Q: What does MACE-MPA-0 (machine-learned potential) give for neutral v_As in CuPt-ordered Ga₂PAs (28-atom supercell, referenced to the pure elements)?
A: The formation energy is 2.49 eV.

Task: estimate the DFT (LDA) result for YNaAsBr(112̄0) surface [R3m] (d_slab = 12.4 Å).
Answer: average nearest-neighbor distance 2.763 Å, vertical distance between the film's topmost and bottommost nuclei 10.71 Å and closest atom–atom distance 2.623 Å

Task: estimate the PBE+D3(BJ) result for 3C-AlN(110) surface (d_slab = 13.8 Å).
Answer: computed bandgap 2.74 eV
In experiments on bulk AlN (zinc blende, F-43m), the band gap is 5.34 eV (indirect).

Q: What does DFT-PBE give for a freestanding sheet of TiHfSe₄ (remark: doubtful)?
A: The average DOS within approximately ±0.4 eV of the Fermi level is 0.190 states/eV per atom.

Task: estimate the DFT-PBE result for Al₃Sb₂P(100) surface [I4̄m2] (d_slab = 10.6 Å).
Answer: E_surf 0.57 J/m²

Task: estimate the PBE+D3(BJ) result for a freestanding sheet of Mo₃WS₈ [Cm] (2L) (remark: doubtful).
Answer: electron affinity (EA) 4.11 eV

Task: estimate the DFT-PBEsol result for Cd substituting for Al (next to 1 Al and 3 S) in a sheet of Al2SeS (4.17% Cd).
Answer: total spin moment per cell 1 μB and largest on-site spin moment 0.083 μB

Task: estimate the PBEsol+D3 result for the (001) surface of GeSiO4 [P21/c] (4.7 Å film) (remark: doubtful: it includes the strain energy of another functional's geometry).
Answer: E_surf 1.50 J/m²

Q: What does PET-OMat-S (machine-learned potential) give for Pt₂ZnNi₃ [C2/m]?
A: The Debye temperature derived from elastic moduli is 320.9 K.

Q: What does SevenNet-0 (machine-learned potential) give for Al₂TiLa₃O₉ [P3̄m1]?
A: The heat of formation is -3.29 eV atom⁻¹.

Q: What does DFT-PBE give for L12 Pd₃Fe(111) surface (d_slab = 9.0 Å)?
A: The average DOS within approximately ±0.2 eV of the Fermi level is 0.886 states/eV per atom, the near-EF spin polarization is -52.20 % and the largest on-site spin moment is 3.304 μB.

Task: estimate the PBE+D3(BJ) result for neutral S_Mo in MoTaS₄ [P6̄m2] (24-atom simulation cell).
Answer: average outward displacement of the defect's nearest neighbors 0.049 Å and greatest distance moved by any host atom 0.078 Å

Task: estimate the rev-vdW-DF2 result for a freestanding sheet of ZnSnSSe [R3m] (1L) (remark: doubtful).
Answer: electron affinity (EA) 4.10 eV

Task: estimate the vdW-DF-cx result for Zn₅CdSe₆ [P3m1].
Answer: mean atomic volume 23.5 Å^3/atom

Task: estimate the DFT-PBEsol result for a sheet of TiSTe (remark: doubtful).
Answer: work function Φ 5.10 eV

Task: estimate the DFT-PBE result for neutral v_Bi in YBiO₂Te [I4mm] (25-atom supercell, referenced to the pure elements) (remark: doubtful: it includes the strain energy of another functional's geometry).
Answer: formation energy 3.31 eV

Q: What does DFT-PBEsol give for rutile VO₂?
A: The mean atomic volume is 9.6 Å^3/atom.
When it is measured, the volume is 9.77 Å³/atom (diffraction).

Q: What does DFT-PBEsol give for Ag substituting for Mn in MnTiO3 [R3c] (1 in 8)?
A: The computed maximum bandgap in the neighbourhood of the Fermi energy is 0.647 eV and the computed energy separation between the highest filled and lowest empty states is 0.000 eV.

Q: What does rev-vdW-DF2 give for MgSn2Ge3O6 [Pmm2] (remark: doubtful: it includes the strain energy of another functional's geometry)?
A: The mixing enthalpy with respect to Pmm2 MgSn₅O₆ and Pmm2 MgGe₅O₆ is 10.52 meV per atom.

Q: What does PET-OMAD-S (machine-learned potential) give for hexagonal MoP(112̄0) surface (d_slab = 9.6 Å)?
A: The E_surf is 2.54 J/m².

Task: estimate the rigid-ion Morse (force field) result for SnTiO₄ [Cmmm].
Answer: mean atomic volume 11.2 Å^3/atom

Q: What does DFT-PBE give for Ni₂LuB₂C(100) surface [I4/mmm] (d_slab = 5.2 Å)?
A: The average nearest-neighbor distance is 1.827 Å, the vertical distance between the film's topmost and bottommost nuclei is 3.640 Å and the closest atom–atom distance is 1.448 Å.

Q: What does DFT-PBEsol give for Sb_Si in thortveitite-type In₂Si₂O₇ (1 of 6 replaced)?
A: The a-axis length is 6.596 Å, the unit-cell parameter b is 8.853 Å, the c lattice constant is 4.793 Å, the mean dopant-site bond length (CN = 4) is 1.963 Å and the volumetric strain based on volume per atom is 2.692 %.

Q: What does DFT-PBEsol give for FeBi₂ScO₆ [R3] (remark: not the ground state)?
A: The bulk elastic modulus is 110 GPa.

Task: estimate the DFT-PBEsol result for SnGe₂SiO₈ [Cmm2].
Answer: a-axis length 6.243 Å, unit-cell parameter b 6.354 Å and c lattice constant 5.851 Å

Task: estimate the DFT-PBEsol result for K₃Cs(110) surface [P4/mmm] (d_slab = 15.1 Å).
Answer: E_surf 0.10 J/m²

Task: estimate the DFT-PBEsol result for neutral v_Se in a sheet of GeSe (36-atom simulation cell).
Answer: valence band maximum below the vacuum level 4.23 eV

Q: What does mBJ give for Sn₂ZnMgO₆ [R3]?
A: The electron effective mass m* is 0.34 mₑ.

Q: What does DFT-PBEsol give for TiZrN [Cmmm] (remark: without LO-TO splitting)?
A: The highest Γ-point phonon frequency is 595 cm⁻¹.

Q: What does PET-MAD-S 1.6 (machine-learned potential) give for WMoSi4 [C2/m]?
A: The mean atomic volume is 13.3 Å^3/atom.

Q: What does SevenNet-0 (machine-learned potential) give for S_C in Ti₄CN₃ [Pm3̄m] (1 of 4 replaced)?
A: The energy of substitution is 0.64 eV.

Q: What does DFT-PBEsol give for MgCd2Pr [Fm-3m]?
A: The net spin moment is 0.58 μB/atom.